Q: What does rigid-ion Morse (force field) give for Sn<sub>2</sub>GeSiO<sub>8</sub> (I-4) (under biaxial strain of -0.75% in the (100) plane)?
A: The volume is 10.4 Å³/atom.

Task: estimate the rSCAN result for LaPt<sub>5</sub> (P6/mmm).
Answer: volume 18.7 Å³/atom
Experimentally, it has a volume of 18.42 Å³/atom (diffraction).

Q: What does r²SCAN give for ordered Sc<sub>0.8</sub>Al<sub>0.2</sub>N (Immm) (under biaxial strain of +3% in the (001) plane)?
A: The volume is 11.3 Å³/atom.

Q: What does r2SCAN+rVV10 give for HfSSe (P3m1)?
A: The volume is 23.7 Å³/atom.

Q: What does PET-OMat-S (machine-learned potential) give for Hg<sub>2</sub>MgHfSe<sub>4</sub> (P-3m1)?
A: The volume is 27.7 Å³/atom.

Task: estimate the SevenNet-l3i5+D3(BJ) (machine-learned potential) result for ordered GaTe<sub>0.5</sub>Se<sub>0.5</sub> (P-3m1) (ordered P-3m1 structure with 15% unlike-atom pairs).
Answer: volume 27.6 Å³/atom

Task: estimate the GGA-PBE result for ordered Hf<sub>0.5</sub>Zr<sub>0.5</sub>O<sub>2</sub> (Pmmn) (+0.5% strain applied along the [100] axis).
Answer: volume 11.4 Å³/atom

Task: estimate the SevenNet-l3i5 (machine-learned potential) result for cubic Laves phase ScAl<sub>2</sub>.
Answer: volume 18.2 Å³/atom

Task: estimate the optB88-vdW result for Mg<sub>2</sub>CuGeO<sub>4</sub> (Cm).
Answer: volume 10.6 Å³/atom

Task: estimate the vdW-DF-cx result for Cs<sub>2</sub>NiF<sub>6</sub> (cesium hexafluoronickelate(IV)) (Fm-3m).
Answer: volume 19.2 Å³/atom

Q: What does SevenNet-0 (machine-learned potential) give for HfZr2TiO8 (P-4m2)?
A: The volume is 11.2 Å³/atom.

Q: What does r²SCAN give for RuNiGe<sub>2</sub> (Pmn2<sub>1</sub>) (under biaxial strain of -3% in the (010) plane)?
A: The volume is 13.7 Å³/atom.

Task: estimate the GGA-PBEsol result for MgZn4S4Se (R3m) (+0.75% biaxial strain in the (10-10) plane).
Answer: volume 20.7 Å³/atom

Task: estimate the GGA-PBEsol result for YGaAl<sub>2</sub>N<sub>4</sub> (C2/m) (+0.5% strain applied along the [100] axis).
Answer: volume 10.2 Å³/atom

Q: What does DFT-LDA give for BiCuCoSn (P3m1)?
A: The volume is 17.7 Å³/atom.

Task: estimate the rev-vdW-DF2 result for MnBr<sub>2</sub> (manganese(II) bromide) (C2/m) (at 1.5 GPa).
Answer: volume 24.7 Å³/atom

Task: estimate the GGA-PBEsol result for TiTaNbN3 (C2/m).
Answer: volume 10.1 Å³/atom

Task: estimate the r²SCAN result for Rb2Au2I5Cl (Cm) (-1% biaxial strain in the (100) plane).
Answer: volume 39.2 Å³/atom

Q: What does GGA-PBE give for AlGaN2 (P3m1)?
A: The volume is 11.2 Å³/atom.

Q: What does r²SCAN give for Ti<sub>3</sub>MoN<sub>2</sub> (Imm2) (-1.5% strain applied along the [001] axis)?
A: The volume is 12.4 Å³/atom.

Q: What does DFT-LDA give for TaPF (P3m1) (+1% strain applied along the [1-100] axis)?
A: The volume is 15.5 Å³/atom.

Q: What does GGA-PBEsol give for ordered PdGe<sub>0.4</sub>Si<sub>0.6</sub> (C2/m)?
A: The volume is 15.4 Å³/atom.

Q: What does GGA-PBE give for CdPb<sub>3</sub>STe<sub>3</sub> (Pmm2)?
A: The volume is 42.3 Å³/atom.

Task: estimate the r²SCAN result for ordered InP<sub>0.25</sub>As<sub>0.75</sub> (P-43m) (+1.6% strain applied along the [111] axis).
Answer: volume 28.0 Å³/atom

Q: What does GGA-PBEsol give for Mo<sub>2</sub>Pd<sub>2</sub>NiSi<sub>4</sub> (P3m1)?
A: The volume is 15.3 Å³/atom.

Task: estimate the GFN1-xTB (tight binding) result for diamond-cubic germanium.
Answer: volume 24.4 Å³/atom
In the lab, it shows a volume of 22.64 Å³/atom (298 K, diffraction).

Task: estimate the GGA-PBEsol result for cubic germanium telluride (Fm-3m) (under biaxial strain of +1.5% in the (001) plane).
Answer: volume 26.5 Å³/atom
When unstrained GeTe (Fm-3m) is measured, the volume is 27.16 Å³/atom (diffraction).

Task: estimate the DFT-LDA result for Si2CGe (I-42d) (-1% biaxial strain in the (001) plane).
Answer: volume 14.3 Å³/atom

Q: What does vdW-DF-C09 give for hcp Zn (P63/mmc)?
A: The volume is 13.3 Å³/atom.
Measurements on it find a volume of 15.21 Å³/atom (diffraction).

Task: estimate the PET-OMat-S (machine-learned potential) result for RuRhAg2 (P4/mmm).
Answer: volume 16.3 Å³/atom

Q: What does GGA-PBE give for hexagonal indium nitride (under biaxial strain of -1.5% in the (11-20) plane)?
A: The volume is 16.0 Å³/atom.
Experiment gives unstrained InN (P63mc) a volume of 15.39 Å³/atom (diffraction).

Q: What does r²SCAN give for ordered Ta<sub>0.5</sub>Nb<sub>0.5</sub>O<sub>2</sub> (P2<sub>1</sub>/c)?
A: The volume is 11.8 Å³/atom.